Simulation summary

crystal, symmetry, system, theory, computed minimum vertical band gap [eV], experiment
W4SSe7, P3m1, -, HSE06@PBE, 1.480, -
cubic BaTiO3, Pm-3m, "+2.4% biaxial strain in the (001) plane, other dimensions held", HSE06 hybrid DFT, 3.032, "unstrained BaTiO3 (Pm-3m): band gap 3.41 eV (thermal gap from high-temperature equilibrium conductivity (above 600 C), conductivity minimum vs PO2)"
BaInAs, P3m1, -, GW (G₀W₀@PBE), 1.236, -
cristobalite-type BPO4, I-4, -0.5% uniaxial strain along [100], HSE06@PBE, 9.821, -
Zn2SeTe, P3m1, -, DFT-LDA, 0.526, "ZnSe0.5Te0.5 (alloy, F-43m): band gap 2.12 eV"
Li2MgZrO4, I-4m2, -0.8% uniaxial strain along [001], GLLB-SC, 6.268, -
cubic WO3, -, -, WC, 1.624, "WO3 (P21/c): smallest direct gap 3.5 eV (direct optical gap, photoelectrochemical)"
cubic ZrBaO3, -, "biaxial ε_∥ = -1.5%, (001) plane", GW (G₀W₀@PBEsol), 4.919, "unstrained ZrBaO3 (cubic perovskite, Pm-3m): smallest direct gap 4.89 eV (UV-visible transmittance)"
PbHfSi2O8, I-4m2, -, HSE06@PBE, 3.035, -
TiSSe, C2/m, lattice parameters set to HfSSe values, HSE06 hybrid DFT, 0.643, -
Au2BiSbS4, Cc, -, HSEsol, 2.299, -
Y2MgSe4, P-6m2, -, GW (G₀W₀@PBEsol), 2.839, -
InKCs2I6, Fm-3m, "biaxial ε_∥ = +1.2%, (001) plane", HSE06@PBE, 2.119, -
c-Si, -, -, PBE0@PBE, 3.913, "smallest direct gap 3.35 eV (298 K, unstrained, E0' transition at zone centre)"
TiSiO4, Cmmm, -, HSE06 hybrid DFT, 2.731, -
NbKO3, Pm-3m, "biaxial ε_∥ = +2.25%, (001) plane", HSE06 hybrid DFT, 3.206, -
rutile GeO2, P42/mnm, -, PBE0, 4.662, band gap 4.68 eV (rutile)
TaPbSbO6, F-43m, -, r2SCAN meta-GGA, 3.351, -
CdSnGe2O7, C2, +1% uniaxial strain along [100], LAK, 2.958, -
Zr2Pb3O7, I4/mmm, external pressure of 12 GPa, HSE06 hybrid DFT, 2.994, -
MgK2H4, I4/mmm, "biaxial ε_∥ = +1.2%, (001) plane", PBE+D3(BJ), 4.006, -
Ti3HfO8, Cmmm, -, GLLB-SC, 4.135, -
Mg3SiGe2N6, C2/m, -, DFT (PBEsol), 2.825, -
Sc2S3, C2/m, uniaxially strained by -1% along [010], r2SCAN meta-GGA, 1.965, unstrained Sc2S3 (Fddd): band gap 2.8 eV
HfAl2SrO6, P4/mmm, external pressure of 3 GPa, DFT (PBEsol), 2.691, -
Sr2K5As3, I4/mmm, -, PBE0, 1.381, -
AuRb, Pm-3m, -, revPBE+D3(BJ), 1.862, -
W2Se3Te, P3m1, "+1% biaxial strain in (0001), no Poisson relaxation", PBE0@PBE, 2.251, -
HfMgO3, Pm-3m, -, GW (G₀W₀@PBE), 2.190, -
vacancy-ordered double perovskite Rb2SnBr6, Fm-3m, "+1% biaxial strain in the (110) plane, other dimensions held", HSE06@PBE, 2.350, -
α-AlAsO4, -, lattice parameters set to AlPO4 values, DFT (PBE), 4.000, -
SnCdSi2O7, C2, -, DFT (PBE), 2.774, -